DFT results

According to DFT-HSE06, tetragonal BeZnS2 [P-4m2] has a computed band gap E_g of 3.94 eV.
According to optB86b-vdW, hexagonal SnBeHf [P-6m2] has a computed band gap E_g of 0.00 eV.
According to DFT-HSE06, Ca2CdBi2 [Pnma] has a computed band gap E_g of 0.55 eV.
At the DFT-PBEsol level, tetragonal AlZn4Sc2Li [P4/mmm] shows a computed band gap E_g of 0.00 eV.
According to DD-r2SCANH with spin-orbit coupling, monoclinic ordered Zr0.5Ti0.5O2 [P2/c] has a computed band gap E_g of 5.12 eV. In the lab, Zr0.5Ti0.5O2 (alloy, Pbcn) shows a band gap of 3.65 eV (diffuse reflectance at room temperature).
According to DFT-HSE06, TiTaSbO6 [C2] has a computed band gap E_g of 3.67 eV.
According to DFT-HSE06, rhombohedral Al2MgAs2 [R-3m] has a computed band gap E_g of 0.14 eV.
At the DFT-HSE06 level, monoclinic ordered Cs1.5Na0.5PdC2 [Cm] shows a computed band gap E_g of 2.22 eV.